With hybrid DFT (HSE06), we obtain for Rh3Ni3Cu [Cm, no. 8] (remark: doubtful: it includes the strain energy of another functional's geometry) a heat of formation of -0.08 eV atom⁻¹.
With EAM (force field), we obtain for Ta7Mo [P4/mmm, no. 123] a lowest zone-centre optic mode frequency (negative when imaginary) of 80.92 cm-1.
Calculations on Li2ZnGeS2Se2 [Fmm2, no. 42] with DFT (r2SCAN) yield a heat of formation of -0.96 eV atom⁻¹.
With DFT-LDA, we obtain for HfPdNiAl [F-43m] (on the lattice of HfPdAuAl) a near-Fermi-level density of states (DOS, window half-width ≈ 0.2 eV) of 0.693 states/eV per atom, a ⟨v_F⟩ of 4.174 10⁵ m/s and a largest atomic spin magnetic moment of 0.000 Bohr magnetons.
Calculations on Cu4ZnHgSn2Se6Te2 [Cm, no. 8] (-3% uniaxial strain parallel to [010]) with PET-OMAD-S (machine-learned potential) yield an atomic volume of 24.4 Å³/atom.
Calculations on WIr2Co [I4/mmm, no. 139] (parallel (FM) spin order) with MS1 yield a calculated bandgap energy of 0.00 eV.
Calculations on Ag5CoAl4 [P4/mmm, no. 123] with PBEsol+DMFT yield a maximum dynamically screened moment of a d shell in the paramagnetic state of 1.170 Bohr magnetons, a largest instantaneous d-shell magnetic moment of 1.632 Bohr magnetons and an effective mass enhancement of 2.812.
With PET-OMat-S (machine-learned potential), we obtain for Sr2RhCoSi2 [P-4m2, no. 115] a heat of formation of -0.61 eV atom⁻¹.
With rVV10, we obtain for C6H3I3 [P212121, no. 19] (at 6 GPa) an atomic volume of 14.5 Å³/atom. Measurements on C6H3I3 (P212121) at ambient pressure find a volume of 18.62 Å³/atom (161 K, diffraction).
Calculations on KHBr2 [R-3m, no. 166] with AM05 yield a B_0 of 8 GPa.
With EAM (force field), we obtain for CoNi4 [R-3m, no. 166] (ε = +2.4% along [0001], all other strain components zero) an elastic strain energy of 7.007 meV per atom and an applied uniaxial stress (σ > 0 for tension) of 8.326 GPa.
With DFT (PBEsol), we obtain for A15 V3Ga [Pm-3n] (remark: doubtful) a net magnetic moment μ of 0.05 μB/atom.
Calculations on TaTi6 [I4/mmm, no. 139] with DFT (PBEsol) yield a B_0 of 121 GPa.
Calculations on Ru3Rh [Pmm2, no. 25] with LAK yield a near-Fermi-level density of states (DOS, window half-width ≈ 0.2 eV) of 0.864 states/eV per atom and a ⟨v_F⟩ of 5.232 10⁵ m/s.
With optPBE-vdW, we obtain for HgF [I4/mmm, no. 139] (at 1 GPa) (remark: without LO-TO splitting) a highest optical phonon frequency at Γ of 318 cm-1.
With DFT (PBEsol), we obtain for La8P3NS3 [R-3m, no. 166] (biaxially strained by -1% in the (10-10) plane) a calculated bandgap energy of 0.00 eV.
With PET-OMat-S (machine-learned potential), we obtain for Pt2Cu3Ga2 [R3m, no. 160] (+3% uniaxial strain parallel to [0001]) an elastic strain energy of 6.615 meV per atom and an applied uniaxial stress (σ > 0 for tension) of 4.910 GPa.
Calculations on Fe5Ga2Ge [I4/mmm] with MACE-MPA-0 (machine-learned potential) yield an elastic tensor component C44 of 103.3 GPa, a Poisson's ratio (Voigt–Reuss–Hill average) of 0.336, a polycrystalline longitudinal elastic wave velocity v_l of 5.130 km s⁻¹, a polycrystalline shear wave velocity of 2.550 km s⁻¹ and a Debye temperature derived from elastic moduli of 368.6 K.
With DFT (PBEsol), we obtain for CaCoIn [Pnma, no. 62] an atomic volume of 20.1 Å³/atom.
Calculations on In7Te10 [R32, no. 155] (biaxially strained by -0.75% in the (0001) plane) with r2SCANh yield a calculated minimum vertical band gap of 1.907 eV.
With DFT (r2SCAN), we obtain for In3Ga5As8 [R3m, no. 160] (at 2 GPa) an atomic volume of 24.2 Å³/atom.
Calculations on CsIn4I5 [R-3m, no. 166] with vdW-DF3-opt2 yield a m_e* of 0.38 m_0.
Calculations on Li9NO3 [Pm-3m, no. 221] with DFT (PBEsol) yield a refractive index at 193 nm of 2.380, an imaginary part of the refractive index at 193 nm of 0.742, a direction-averaged n(0) of 1.878 and a birefringence Δn (n_e − n_o) of 0.000.
With r2SCAN+rVV10, we obtain for SnC2N2Se2 [P-1] an atomic volume of 21.0 Å³/atom.